Simulation summary

Q: What does BEEF-vdW give for Sc2N (space group #141)?
A: The energy of formation is -1.21 eV per atom.

Q: What does SevenNet-l3i5 (machine-learned potential) give for Rb2AcYTe4 (space group P2/m)?
A: The volume is 41.6 Å³ per atom.

Q: What does HSE06 hybrid DFT give for In5AlAs6 (space group P3m1)?
A: The calculated smallest direct gap is 0.698 eV.

Task: estimate the HSE06 hybrid DFT result for HfSe2 (space group Pbca).
Answer: calculated smallest direct gap 1.610 eV
In the lab, HfSe2 (1T, P-3m1) shows a smallest direct gap of 2.02 eV (reflectivity).

Q: What does HSE06 hybrid DFT give for Rb2MnBr4 (space group #139) (remark: not the ground state)?
A: The net moment is 0.71 μB per atom.

Task: estimate the HSE06 hybrid DFT result for AlBAs2 (space group #115) (lattice fixed to that of AlBP2).
Answer: calculated smallest direct gap 1.118 eV

Task: estimate the DFT (PBEsol) result for Rb2CaMgAs2 (space group #115).
Answer: shear modulus (Hill average) 14.66 GPa, Young's modulus (Hill average) 36.77 GPa, elastic constant C11 53.00 GPa, elastic constant C12 11.22 GPa and elastic constant C13 14.98 GPa

Q: What does MACE-MPA-0 (machine-learned potential) give for MnAgF6 (space group #148) (lattice fixed to that of ReAgF6)?
A: The lowest optical phonon at the zone centre (negative if imaginary) is 49.09 cm⁻¹.

Q: What does HSE06 hybrid DFT give for YPd2Al (space group P63/mmc) (+2.25% shear strain between [11-20] and [1-100]) (remark: without LO-TO splitting)?
A: The top optical phonon is 289 cm⁻¹.

Q: What does DFT (PBEsol) give for NiAg3 (space group #123)?
A: The lowest optical phonon at the zone centre (negative if imaginary) is 95.11 cm⁻¹, the resistivity from phonons at 300 K (in the basal plane) is 4.441 μΩ cm, the resistivity from phonons at 300 K (along c) is 4.075 μΩ cm, the electron-phonon coupling constant λ is 0.131 and the electrons' mean free path at 300 K is 23.39 nm.

Task: estimate the r2SCAN+D3(BJ) result for Ti3S3Se2Te (space group #146).
Answer: lowest optical phonon at the zone centre (negative if imaginary) 102.3 cm⁻¹

Task: estimate the r2SCAN meta-GGA result for Ba4Mg2BiAsSb2 (space group #6) (remark: without LO-TO splitting).
Answer: top optical phonon 261 cm⁻¹

Task: estimate the r2SCAN meta-GGA result for MgCdZn2S4 (space group R3m).
Answer: static permittivity 8.3

Q: What does MACE-MPA-0 (machine-learned potential) give for Ba3BeN2O (space group #123)?
A: The shear modulus (Hill average) is 22.45 GPa, the Young's modulus (Hill average) is 60.36 GPa, the elastic constant C11 is 103.0 GPa, the elastic constant C12 is 40.13 GPa, the elastic constant C13 is 43.74 GPa and the elastic constant C33 is 124.2 GPa.

Task: estimate the r2SCAN meta-GGA result for Mg6IrAg2 (space group P-3m1).
Answer: energy of formation -0.16 eV per atom

Q: What does DFT (PBEsol) give for SrLa2ZrO6 (space group #148) (remark: without LO-TO splitting)?
A: The top optical phonon is 644 cm⁻¹.